DFT results

HSE06 run on In4Pd4BiSb3 in P-43m finished: mean atomic volume = 22.9 Å³ per atom
optB88-vdW run on As1 Bi1 Sb2 Y4 in #65, biaxially strained by -3.6% in the (001) plane finished: calculated electronic band gap = 0.00 eV
HSE06 run on dimagnesium silicide (Mg2Si) in #225 finished: calculated electronic band gap = 0.60 eV [measured: band gap 0.77 eV (antifluorite, 0 K, indirect)]
r2SCAN run on Cu1 Ta1 Ti1 V1 in #40 finished: average distance from Ta to its 14 nearest neighbors = 2.857 Å
optB88-vdW run on wurtzite zinc monoxide in #186, under uniaxial strain of -0.5% in the [1-100] direction finished: mean atomic volume = 12.1 Å³ per atom [measured: unstrained ZnO (P63mc): volume 11.80 Å³/atom (diffraction)]
PBEsol run on Al1 Cu2 Pt1 in #119 finished: elastic stiffness coefficient c13 = 170.7 GPa, elastic stiffness coefficient c33 = 233.2 GPa, elastic stiffness coefficient c44 = 79.98 GPa, Poisson's ratio (Voigt–Reuss–Hill average) = 0.360, longitudinal wave speed cL in a polycrystal = 4.837 km s⁻¹, aggregate shear-wave velocity VS = 2.261 km s⁻¹
LDA run on Hf1 Pd2 Ti3 in #99 finished: mean atomic volume = 15.9 Å³ per atom
r2SCAN+D3(BJ) run on P2 S1 Te2 in #166 finished: hole effective mass (harmonic mean over directions) = 0.251 mₑ
r2SCAN run on Ge1 Li2 S2 Se2 Sr1 in #5, biaxially strained by -2% in the (001) plane (remark: without LO-TO splitting) finished: highest phonon wavenumber at q = 0 (without LO–TO splitting) = 403 cm⁻¹
PBEsol run on Li4OBr2 in I4/mmm, +0.75% uniaxial strain along [110] (remark: without LO-TO splitting) finished: highest phonon wavenumber at q = 0 (without LO–TO splitting) = 514 cm⁻¹
rev-vdW-DF2 run on 2H-WSe2 in P63/mmc, +2.25% biaxial strain in the (0001) plane, other dimensions held finished: strain energy = 13.23 meV/atom, average in-plane stress (σxx + σyy)/2 (tensile > 0) = 4.696 GPa
r2SCAN+D3(BJ) run on 2H-TaS2 in P63/mmc, +3% uniaxial strain along [11-20] (remark: without LO-TO splitting) finished: highest phonon wavenumber at q = 0 (without LO–TO splitting) = 405 cm⁻¹ [measured: unstrained TaS2 (2H, P63/mmc): highest zone-centre phonon 404 cm⁻¹ (single crystal, 300 K, Raman spectroscopy)]
r2SCAN run on Cs2 Ge1 S3 in #12 finished: average high-frequency dielectric constant = 3.408, mean long-wavelength refractive index = 1.846
r2SCAN run on Co1 Cu1 Ni1 in #156 finished: lowest zone-center optical phonon frequency (negative if imaginary) = 103.3 cm⁻¹
GFN1-xTB (tight binding) run on SiGe3 in R3m, +1.5% biaxial strain in the (0001) plane finished: mean atomic volume = 24.2 Å³ per atom
PBEsol run on SrLa2S2H4 in I4/mmm finished: mean atomic volume = 16.9 Å³ per atom
r2SCAN-L run on Ga4 Hf1 Sb4 Sc2 Zr1 in #107 finished: formation energy = -0.45 eV atom⁻¹
LAK run on Ga3AlPAs3 in Amm2 finished: mean atomic volume = 23.1 Å³ per atom
LDA run on Ge1 O7 Si1 Y2 in #11 (remark: doubtful: it includes the strain energy of another functional's geometry) finished: ΔE_mix vs. P21/m Y2Si2O7 and P21/m Y2Ge2O7 = -0.162 meV/atom
HSE06 run on Cd2Zn3S2Se3 in R3m, -2% biaxial strain in the (11-20) plane finished: c lattice constant = 49.27 Å, ρ = 5.096 g cm⁻³, average nearest-neighbor distance = 2.430 Å, minimum first-shell distance around Cd = 2.505 Å, largest Cd–ligand distance in the first coordination shell = 2.611 Å, ε⊥ (normal to the (11-20) plane) = 1.812 %
r2SCAN run on Ag5 Ba2 La1 S1 Se5 in #8, biaxially strained by +0.5% in the (010) plane finished: total (electronic + ionic) dielectric constant = 14.6
HSE12+SOC run on ScGe2SbSeS4 in Cm (remark: doubtful: the cell and its end members may not have kept one structure) finished: ΔE_mix vs. Cm ScGe2SbSe5 and Cm ScGe2SbS5 = 5.564 meV/atom
HSE06 run on Fr4 Na4 Se1 Te3 in #107 finished: lowest zone-center optical phonon frequency (negative if imaginary) = 27.55 cm⁻¹
HSE06 run on Cu2CdSnTe4 in I-42m, -1.6% uniaxial strain along [001] finished: calculated electronic band gap = 0.73 eV
HSE06 run on Co1 Sb1 Zn1 in #216 finished: calculated electronic band gap = 0.00 eV
PET-OMat-S (machine-learned potential) run on Al1 Cu1 O6 Sn2 in #146, at 8 GPa finished: mean atomic volume = 10.8 Å³ per atom
PET-MAD-S 1.6 (machine-learned potential) run on Al2 Ga1 In1 N4 in #25 finished: mean atomic volume = 11.8 Å³ per atom
HSE06 run on Al1 Fe1 Mn1 W1 in #216 finished: bulk modulus = 274 GPa
PBEsol run on MgZnSi2P4 in I-4 finished: elastic stiffness coefficient c33 = 113.2 GPa, elastic stiffness coefficient c44 = 56.17 GPa, Poisson's ratio (Voigt–Reuss–Hill average) = 0.287, longitudinal wave speed cL in a polycrystal = 7.007 km s⁻¹, aggregate shear-wave velocity VS = 3.832 km s⁻¹, Debye temperature from elastic constants = 470.8 K
PET-OMat-S (machine-learned potential) run on N2 Ti3 Zn2 Zr1 in #6 finished: formation energy = -1.03 eV atom⁻¹
rVV10 run on 1T-stannic selenide in #164, +4.5% shear deformation between [11-20] and [1-100] finished: lowest zone-center optical phonon frequency (negative if imaginary) = 115.9 cm⁻¹
r2SCAN run on Al1 Ga2 N4 Sc1 in #38, under uniaxial strain of -0.75% in the [100] direction finished: mean atomic volume = 11.9 Å³ per atom